DFT results

Formula	Symmetry	Case	experiment	Theory	Result
orthorhombic CsMnHfAsS2	Cmcm, no. 63	-	-	DFT-r2SCAN	ΔHf -1.31 eV atom⁻¹
TlNb2CTe2	P-3m1	-	-	DFT-r2SCAN	ΔHf -0.49 eV atom⁻¹
half-Heusler VCoGe	-	-	-	DFT-r2SCAN	ρ_calc 7.41 g/cm^3; energy above the lowest-energy combination of other phases -95 meV per atom; atomization energy per atom 4.80 eV atom⁻¹
Cs2Te	Cmcm	-	-	DFT-r2SCAN	V/N 60.7 Å³ per atom
tetragonal Pb2ZnWO6	I4mm, no. 107	-	-	r2SCAN+rVV10	magnetic moment 0.00 μ_B/atom
monoclinic MgCr2HfN4	P2/m, no. 10	-	-	DFT-HSE06	ΔHf -1.16 eV atom⁻¹
trigonal HfSeS	P3m1, no. 156	-	-	DFT-PBE	ΔHf -1.46 eV atom⁻¹
orthorhombic PaO2Cl	Cmcm, no. 63	no spin	-	r2SCAN+rVV10	theoretical Eg^dir 3.04 eV
rhombohedral Li2Nb3S6	R3m, no. 160	-	-	DFT-r2SCAN	magnetic moment 0.00 μ_B/atom
Li5Mn3O8	C2/m	-	-	r2SCAN+U+rVV10	ρ_calc 4.04 g/cm^3; energy above the lowest-energy combination of other phases 42 meV per atom
orthorhombic ZnVO3	Cmcm, no. 63	-	-	DFT-PBEsol	V/N 13.8 Å³ per atom
tetragonal Mn2Th3N6	I4/mmm, no. 139	-	-	DFT-r2SCAN	ρ_calc 9.56 g/cm^3; atomization energy per atom 6.18 eV atom⁻¹
cubic K2SnBr6	Fm-3m, no. 225	-	-	vdW-DF3-opt2	magnetic moment 0.00 μ_B/atom
trigonal AgMn3CrSe5	P3m1, no. 156	-	-	DFT-r2SCAN	magnetic moment 0.00 μ_B/atom
orthorhombic TiSI	Pmmn, no. 59	-	-	r2SCAN+rVV10	ρ_calc 4.58 g/cm^3; energy above the lowest-energy combination of other phases 26 meV per atom; atomization energy per atom 4.47 eV atom⁻¹; D(EF) 0.38 per eV per atom
cubic K2CaBeF6	Fm-3m, no. 225	-	-	r2SCAN+rVV10	theoretical energy gap 8.23 eV
hexagonal Co3Si	P63/mmc, no. 194	-	-	DFT-r2SCAN	ρ_calc 8.03 g/cm^3; energy above the lowest-energy combination of other phases 96 meV per atom; atomization energy per atom 4.86 eV atom⁻¹; D(EF) 0.57 per eV per atom
hexagonal LuGaO3	P63/mmc, no. 194	-	-	DFT-r2SCAN	V/N 11.9 Å³ per atom
rhombohedral Be11C4N2	R-3m, no. 166	-	-	r2SCAN+rVV10	magnetic moment 0.00 μ_B/atom
perovskite PrMnO3	-	-	-	r2SCAN+U fit to orders, mean field	mean-field TC from exchange constants fitted to the energies of magnetic configurations 623 K
orthorhombic Ag2BaGeTe4	I222, no. 23	-	-	r2SCAN+rVV10	magnetic moment 0.00 μ_B/atom
monoclinic Ba3Er2O6	C2/m, no. 12	-	-	DFT-r2SCAN	ΔHf -3.27 eV atom⁻¹
hexagonal Ba3La2Si3	P63/mcm, no. 193	-	-	DFT-r2SCAN	ρ_calc 4.61 g/cm^3; atomization energy per atom 3.93 eV atom⁻¹; D(EF) 0.17 per eV per atom
KGaGe	P-6m2	-	-	DFT-r2SCAN	ΔHf -0.29 eV atom⁻¹
trigonal Pd2In3	P-3m1, no. 164	-	-	DFT-r2SCAN	V/N 20.0 Å³ per atom
cubic MgCr2Te4	Fd-3m, no. 227	-	-	DFT-PBE	V/N 28.2 Å³ per atom
cubic CrFeCoAl	F-43m, no. 216	-	CrFeCoAl (alloy, disordered bcc, ferromagnetic, Im-3m): bulk modulus = 179.1 GPa (300 K, synchrotron XRD in diamond anvil cell)	DFT-r2SCAN	bulk modulus K 137 GPa
Mn2MoSn	I4/mmm	-	-	DFT-r2SCAN	ΔHf 0.07 eV atom⁻¹
Heusler compound Ru2CrSi	-	-	-	DFT-r2SCAN	theoretical energy gap 0.32 eV
tetragonal AgBi2O2I3	P4/nmm, no. 129	-	-	r2SCAN+rVV10	ΔHf -0.88 eV atom⁻¹
tetragonal La2NiMnO6	I4/m, no. 87	-	-	r2SCAN+U	ρ_calc 6.98 g/cm^3; energy above the lowest-energy combination of other phases -92 meV per atom
half-Heusler LiMgAs	-	-	-	DFT-PBEsol	V/N 19.4 Å³ per atom